Simulation summary

compound; symmetry; case; theory; remark; ω_max(Γ) [1/cm]; experiment
Al4P3Sb; Cm; on the lattice of Ga4P3Sb; PET-OMat-S (machine-learned potential); without LO-TO splitting; 423; -
hexagonal lanthanum(III) oxide; -; -; r2SCAN; without LO-TO splitting; 441; highest zone-centre phonon 408 cm⁻¹ (single crystal, Raman spectroscopy)
chalcopyrite zinc tin diarsenide; -; -; revPBE; without LO-TO splitting; 216; -
cadmium diarsenide (CdAs2); I4_122; +3% equibiaxial strain in (001), other strain components zero; PW91; without LO-TO splitting; 245; -
CoAuGa3; P3m1; -; MACE-MPA-0 (machine-learned potential); without LO-TO splitting; 219; -
B4N3P; Pmm2; -; PBEsol; without LO-TO splitting; 1049; -
half-Heusler YNiBi; -; +3% equibiaxial strain in (001), other strain components zero; revPBE; without LO-TO splitting; 163; -
HfSeO; -; sheet; PBE; without LO-TO splitting; 449; -
Pb2SnSe3; P-3m1; at 2 GPa; PBE; without LO-TO splitting; 155; -
GaAlN2; P3m1; -2.25% uniaxial strain along [0001], other dimensions held; PET-OMat-S (machine-learned potential); without LO-TO splitting; 715; -
PtNi3CuAl3; P4mm; -; PET-OMat-S (machine-learned potential); without LO-TO splitting; 344; -
ordered Si0.5Ge0.5; P3m1; +1.5% strain along [0001], no Poisson relaxation; GFN1-xTB (tight binding); without LO-TO splitting; 414; Si0.5Ge0.5 (diamond-type random alloy, Fd-3m): highest zone-centre phonon 490 cm⁻¹ (film, 300 K, Raman scattering)